First-principles data

When Ge3 Se5 Sn2 [C2/m] is calculated with PBE, the cell volume per atom is 24.8 A^3/atom.
When trigonal Ti<sub>2</sub>C [R-3m] (-0.5% biaxial strain parallel to (10-10)) is calculated with PBEsol, the cell volume per atom is 12.7 A^3/atom.
We ran PBEsol on Bi1 Sb1 Te1 [P3m1] (+3% [1-100] uniaxial strain) and found that its cell volume per atom is 32.5 A^3/atom.
We ran non-SCC DFTB (tight binding) on orthorhombic tridymite (SiO2) [C2221] (-2% biaxial strain in the (001) plane) and found that its cell volume per atom is 13.4 A^3/atom. In experiments on unstrained SiO2 (C2221), the volume is 15.08 Å³/atom (diffraction).